Calculated properties

WMo3S6Se2 in P-6m2 was studied in PBE+D3(BJ) (remark: doubtful), where its hole effective mass mh* harmonically averaged over directions equals 0.770 m_0. Within r2SCAN meta-GGA, VC in P-6m2 ((0001) in-plane biaxial strain of +2%, no out-of-plane cell relaxation) is found to have a net magnetization of 0.42 μ_B/atom. Al2PAs in R3m was studied in PET-OMat-S (machine-learned potential), where its bulk modulus equals 74 GPa. SrAg2Si2 in I4/mmm (-1% equibiaxial strain in (001)) was studied in DFT (PBEsol), where its average volume per atom equals 19.3 Å^3/atom. Experiment gives unstrained SrAg2Si2 (I4/mmm) a volume of 20.11 Å³/atom (diffraction).